[MACE-MPA-0 (machine-learned potential)] WO3 in Cmcm, orthorhombic, -2% uniaxial strain along [100]: volume = 14 Å³ per atom [observed: unstrained WO3 (P21/c): volume = 13.24 Å³/atom (diffraction)]
[PBE] T2-MgAl2C2: volume = 12 Å³ per atom [observed: volume = 11.49 Å³/atom (298 K, diffraction)]
[PET-MAD-S 1.6+D3(BJ) (machine-learned potential)] wurtzite GaSb in P63mc: volume = 28 Å³ per atom
[PET-OMat-S (machine-learned potential)] InAlP2 in P-4m2, tetragonal: volume = 23 Å³ per atom